lithium fluorosulfonate [C2/m] by HSE -> calculated least direct gap 8.20 eV
Hf2Pd [I4/mmm] by r2SCAN+rVV10, from the Fermi surface -> mean plasma frequency 4.82 eV
BaSn3 [P63/mmc] by r²SCAN -> density 6.34 g/cm³, energy above competing phases 28 meV/atom, cohesive energy 3.45 eV/atom, states at Fermi level 0.40 per eV per atom
Sr6Sb3O [Cmc21] by r2SCAN+rVV10 -> formation energy -1.47 eV per atom
CdAlSbTe [R3m] by r²SCAN -> lattice thermal conductivity along a at 300 K by the Boltzmann equation in r2SCAN 9.76 W/(m K), lattice thermal conductivity along b at 300 K by the Boltzmann equation in r2SCAN 9.76 W/(m K), lattice thermal conductivity along c at 300 K by the Boltzmann equation in r2SCAN 7.01 W/(m K), free path beyond which half of the heat is carried at 300 K by the Boltzmann equation in r2SCAN 60.0 nm, mean lattice thermal conductivity with one isotope of each element at 300 K by the Boltzmann equation in r2SCAN 9.03 W/(m K), share of the heat-carrying phonons' scattering that is by four-phonon collisions at 300 K by the Boltzmann equation in r2SCAN 20.0 %
ordered HfGe1.5Si0.5 [Pmma] by r²SCAN -> volume 17.4 Å³ per atom
yttrium dititanate [P21/c] by r²SCAN -> volume 14.5 Å³ per atom; vs expt.: Y2Ti2O7 (Fd-3m): volume = 11.70 Å³/atom (293 K, diffraction)
CuGe2As3 [Cc], compare: mixture by LDA against the same mixture relaxed again -> energy in LDA above the mixture of its competing phases 1 meV per atom
NdIrGe (2 0 1) [Pnma] by r²SCAN -> work function 3.35 eV
KGdS2 [R-3m] by r2SCAN+rVV10 -> largest atomic moment 6.97 μB, magnetisation 0.00 T, lead of parallel spins over the best other order -2 meV per magnetic atom
CaRhGa6 [P4/mmm] by r²SCAN -> magnetic moment 0.00 μB per atom
beryllium silicate [R-3] by HSE -> calculated band gap 7.89 eV; vs expt.: band gap = 8.5 eV (single crystal, 300 K, estimate from VUV reflection and luminescence excitation spectra)
La3YSe6 [R-3] by r2SCAN+rVV10 -> density 5.03 g/cm³, energy above competing phases 79 meV/atom, cohesive energy 5.57 eV/atom
Ag2ZnSnTe4 [I-4] by r²SCAN -> lattice thermal conductivity along a at 300 K by the Boltzmann equation in r2SCAN 1.72 W/(m K), lattice thermal conductivity along b at 300 K by the Boltzmann equation in r2SCAN 1.72 W/(m K), lattice thermal conductivity along c at 300 K by the Boltzmann equation in r2SCAN 1.66 W/(m K), free path beyond which half of the heat is carried at 300 K by the Boltzmann equation in r2SCAN 112.7 nm, mean lattice thermal conductivity with one isotope of each element at 300 K by the Boltzmann equation in r2SCAN 1.71 W/(m K), share of the heat-carrying phonons' scattering that is by four-phonon collisions at 300 K by the Boltzmann equation in r2SCAN 25.9 %
ordered Ba0.75Sr0.25MoO4 [P1] by r2SCAN+U -> density 4.86 g/cm³, energy above competing phases 5 meV/atom
Ac4Ir2Cl [R-3m] by r2SCAN+D4 -> shear modulus 16 GPa, Young's modulus 43 GPa